First-principles data

* niobium(III) nitride [I41md, #109]: PET-OMat-S (machine-learned potential) K_0 312 GPa; vs lab value: NbN (hexagonal epsilon-NbN, P63/mmc): bulk modulus 360 GPa (powder, synchrotron XRD in diamond-anvil cell)
* BaSSe [Cc, #9]: MACE-MPA-0 (machine-learned potential) K_0 31 GPa
* Ca6SnGeO2 [P4/mmm]: PBE+D3(BJ) K_0 62 GPa
* rock salt indium mononitride: SevenNet-l3i5 (machine-learned potential) K_0 154 GPa; vs lab value: bulk modulus 163 GPa (rock-salt, high-pressure phase, zero-pressure value, energy-dispersive XRD)
* cubic perovskite lead(II) titanate: DFT (r2SCAN) K_0 197 GPa; vs lab value: PbTiO3 (tetragonal perovskite, P4mm): bulk modulus 88 GPa (single crystal, Brillouin light scattering)
* Al2MoO6 [P-31m]: PET-OMat-S (machine-learned potential) K_0 227 GPa
* CaMgSc4Se8 [F-43m, #216]: PET-OMat-S (machine-learned potential) K_0 54 GPa
* CoTi [Pm-3m, #221]: DFT (PBEsol) K_0 181 GPa; vs lab value: bulk modulus 154 GPa
* α-aluminum(III) oxide: rigid-ion Morse (force field) K_0 275 GPa; vs lab value: bulk modulus 252 GPa (sapphire, 298 K)
* AlGa3NP3 [R3m, #160]: GFN1-xTB (tight binding) K_0 72 GPa
* In4PAs2Sb [R3m]: PET-OMat-S (machine-learned potential) K_0 45 GPa
* bismuth oxyselenide [I4/mmm, #139]: MACE-MPA-0 (machine-learned potential) K_0 88 GPa